DFT results

orthorhombic tin dioxide (No. 62), in the unit cell of PbO2 | optB88-vdW | calculated E_g^dir: 0.677 eV [measured: unstrained SnO2 (P42/mnm): band gap = 3.6 eV (bulk)]
tetragonal CuGaI4 (No. 82) | r²SCAN+D3(BJ) | calculated E_g^dir: 2.066 eV
tetragonal Ba2ZrGeO6 (No. 123), in the unit cell of Ba2ZrSnO6 | B1WC | calculated E_g^dir: 2.880 eV
MgZnO2 (P63mc), at 9 GPa | DSH | calculated E_g^dir: 5.108 eV [measured: MgZnO2 (alloy, P63mc): band gap = 4.5 eV (film)]
orthorhombic magnesium metastannate (No. 62), in the unit cell of CdSnO3 | PBEsol | calculated E_g^dir: 1.537 eV
ZnPbP2 (I-42d) | B1WC | calculated E_g^dir: 0.534 eV
BiInSb2S6 (R3m) | r²SCAN+D3(BJ) | calculated E_g^dir: 0.895 eV
YPtSb (F-43m), -0.75% uniaxial strain along [111] | r²SCAN0 | calculated E_g^dir: 1.544 eV [measured: unstrained YPtSb (F-43m): band gap = 0.16 eV (high-temperature resistivity)]